crystal & space group & system & measured & theory & remark & highest Γ-point phonon frequency [cm-1] \\
\hline
zinc scandium tin nitride ZnSc$_2$SnN$_4$ & I$\bar{4}$, no. 82 & keeping the ZnAl$_2$SnN$_4$ lattice & - & DFT (PBEsol) & without LO-TO splitting & 741 \\
beta-lithium antimonide & - & under +1.2% shear between [110] and [001] & - & AM05 & without LO-TO splitting & 373 \\
K4SiGeSb4 & I222 & - & - & SevenNet-0 (machine-learned potential) & without LO-TO splitting & 269 \\
LaPdGeO & P4/nmm, no. 129 & - & - & DFT (PBEsol) & without LO-TO splitting & 459 \\
intermetallic WMo$_2$ & Fd$\bar{3}$m, no. 227 & - & - & DFT (PBEsol) & without LO-TO splitting & 396 \\
scandium lutetium aluminum oxide Sc$_2$LuAlO$_6$ & R$\bar{3}$, no. 148 & - & - & PET-OMat-S (machine-learned potential) & without LO-TO splitting & 643 \\
magnesium cadmium zinc telluride MgCd$_2$Zn$_3$Te$_6$ & P3m1, no. 156 & - & - & MACE-MPA-0 (machine-learned potential) & without LO-TO splitting & 259 \\
Sc3In2GaN6 & P3m1 & - & - & DFT (PBEsol) & without LO-TO splitting & 663 \\
intermetallic AgAl & P2$_1$3, no. 198 & - & - & r2SCAN meta-GGA & without LO-TO splitting & 279 \\
rock-salt gallium arsenide & Fm$\bar{3}$m, no. 225 & - & GaAs (F-43m): highest zone-centre phonon 267.5 cm⁻¹ (zone-centre TO phonon) & DFT (PBEsol) & without LO-TO splitting & 128 \\
gallium aluminum phosphide GaAl$_2$P$_3$ & Immm, no. 71 & - & - & HSE03 & without LO-TO splitting & 298 \\
intermetallic BaCuSn & P4/nmm, no. 129 & - & - & PET-OMat-S (machine-learned potential) & without LO-TO splitting & 147 \\